At the DFT-LDA level, Al4B2N3P3 (space group P3m1) (remark: doubtful: it includes the strain energy of another functional's geometry) shows an E_f of -0.60 eV per atom.

According to DFT (PBEsol), chalcopyrite copper aluminum disulfide has an atomic volume of 18.0 Å³ per atom. Experimentally, it has a volume of 18.38 Å³/atom (diffraction).

According to DFT (PBEsol), Ag₃LiO₂ (space group Ibam) ([010]–[001] shear strain: +1.12%) has an average distance from each atom to its closest neighbor of 2.052 Å, a shortest bond length from Ag to its first coordination sphere of 2.097 Å and a distance from silver to the furthest atom in its first coordination sphere of 2.108 Å.

According to DFT (PBE), Cd₂HgSeTe₂ (space group I-4m2) (at the lattice parameters of HgZn₂SeTe₂) has an average distance from each atom to its closest neighbor of 2.659 Å and a ⟨d⟩ from the Cd site to its 4 NNs of 2.657 Å.

According to PET-OMat-S (machine-learned potential), Ag₂Pt₃Ru₅ (space group Cmmm) has an atomic volume of 15.0 Å³ per atom.

According to B3LYP, Sr3ZrTi2O9 (space group P-3m1) (+1.5% biaxial strain in the (11-20) plane) has a calculated direct gap Eg,dir of 4.146 eV.

According to MACE-MPA-0 (machine-learned potential), Nb₂TaP₃ (space group Immm) has an atomic volume of 15.1 Å³ per atom.

At the rev-vdW-DF2 level, Sc₂Se₂Te (space group R3m) (remark: doubtful: the gap is so narrow that the bands may be inverted) shows a hole effective mass mh* harmonically averaged over directions of 0.380 m_e.

At the GFN1-xTB (tight binding) level, SnSi₄Ge₅ (space group Cm) shows a hole effective mass mh* harmonically averaged over directions of 0.164 m_e, a polycrystalline shear modulus in the Voigt-Reuss-Hill approximation of 35.68 GPa, a Hill-averaged Young's modulus of 92.37 GPa, a Poisson's ratio (Voigt–Reuss–Hill average) of 0.294 and an estimated Vickers hardness (empirical correlation) of 5.388 GPa.

According to DFT (PBE), Ni₅Pd₃Si₈ (space group Cm) (uniaxially strained by +3% along [001]) has an electronic DOS in a window of about ±0.4 eV centered on the Fermi energy of 0.326 states/eV per atom, a ΔE vs. the undeformed cell of 4.227 meV/atom and a uniaxial stress (tension positive) of 2.930 GPa.

According to DFT (PBE), Hf₂CaSrO₆ (space group P4/mmm) has a lattice constant a of 4.132 Å, a lattice parameter c of 8.262 Å, a crystal density of 6.837 g/cm^3 and an average distance from each atom to its closest neighbor of 2.231 Å.

According to HSE06@PBE, a 2D slab of MoWO₆ (in-plane strain: +2.4%, biaxial) has a calculated band gap of 3.45 eV.

At the WC level, Zn₅Hg₂S₆Se (space group R3m) (-0.75% (0001) biaxial strain) shows a ΔE vs. the undeformed cell of 0.867 meV/atom and an average in-plane normal stress (+ tensile, − compressive) of -0.884 GPa.

According to DFT (PBE), Fe2Ni (space group I4/mmm) (-0.8% biaxial strain in the (001) plane) has a lattice constant a of 2.469 Å, a lattice parameter c of 11.17 Å, a crystal density of 8.314 g/cm^3, an average distance from each atom to its closest neighbor of 2.469 Å, a shortest bond length from Fe to its first coordination sphere of 2.469 Å and a distance from iron to the furthest atom in its first coordination sphere of 2.613 Å.

According to PET-MAD-S 1.6 (machine-learned potential), GaInSb₂ (space group P3m1) (remark: without LO-TO splitting) has a highest phonon wavenumber at q = 0 (without LO–TO splitting) of 205 cm^-1.

According to r2SCAN meta-GGA, cubic calcium hafnate has a me* of 0.51 m_e.